Simulation summary

## ScYGe2 (Amm2)
hybrid DFT (HSE06) results
DOS within ~0.2 eV of EF: 0.402 states/eV per atom
mean Fermi velocity ⟨vF⟩: 5.762 10⁵ m/s

## Ga2Cd2S5 (P-3m1), at the lattice parameters of Mg2Ga2S5
DD-r2SCANH results
calculated energy gap: 2.16 eV

## GaPtCa2O6 (R-3), 12 GPa
MACE-MPA-0 (machine-learned potential) results
average volume per atom: 11.0 Å³/atom

## delta-Al3Pd2, +2% (11-20) biaxial strain
DFT (PBEsol) results
DOS within ~0.2 eV of EF: 0.239 states/eV per atom
mean in-plane stress σ∥ (positive = tensile): 4.659 GPa

## Pt2MoW (I4/mmm)
DFT (r2SCAN) results
300 K lattice-scattering resistivity in the basal plane: 32.74 uOhm cm
phonon-limited electrical resistivity ρc at 300 K: 24.16 uOhm cm
e-ph coupling constant: 0.642
electronic mean free path ℓ at 300 K: 4.545 nm

## Ir2Ti2Ca (I4/mmm)
DFT (r2SCAN) results
ΔHf: -0.80 eV per atom

## SrAg2Se2 (P-3m1)
DFT (r2SCAN) results
ρ_calc: 6.166 g/cm^3
average nearest-neighbor distance: 2.817 Å
lattice parameter along the a axis: 4.441 Å
c-axis length: 7.273 Å
average Se-site bond length (7 nearest neighbors): 2.907 Å

## SnSi3 (P3m1), +1.5% (0001) biaxial strain
WC results
calculated energy gap: 0.00 eV

## CdGaInO4 (R3m)
DFT (PBEsol) results
average volume per atom: 12.7 Å³/atom

## RuB2 (Pmmn), under biaxial strain of +1% in the (010) plane, other dimensions fixed
DFT-LDA results
calculated energy gap: 0.00 eV
measured: unstrained RuB2 (Pmmn): band gap = 0 eV (a metal, no gap)

## Sn3Rh4Nb4Sb (P-43m)
DFT (PBEsol) results
compression modulus: 173 GPa

## CuPd3 (I4/mmm)
DFT (r2SCAN) results
calculated energy gap: 0.00 eV

## BaPt5 (P6/mmm)
DFT (PBEsol) results
remark: doubtful
DOS within ~0.2 eV of EF: 0.708 states/eV per atom

## SiTe2 (Ibam), under biaxial strain of +1.5% in the (001) plane, other dimensions fixed
vdW-DF3-opt1 results
softest optical mode frequency at q = 0 (negative if unstable): 43.81 cm⁻¹

## NaCaLaBr6 (P3)
DFT (r2SCAN) results
ρ_calc: 4.443 g/cm^3
average nearest-neighbor distance: 3.058 Å
lattice parameter along the a axis: 8.018 Å
c-axis length: 4.573 Å
average Ca-site bond length (9 nearest neighbors): 3.144 Å

## CaNiN (P42/mmc)
hybrid DFT (HSE06) results
softest optical mode frequency at q = 0 (negative if unstable): 118.5 cm⁻¹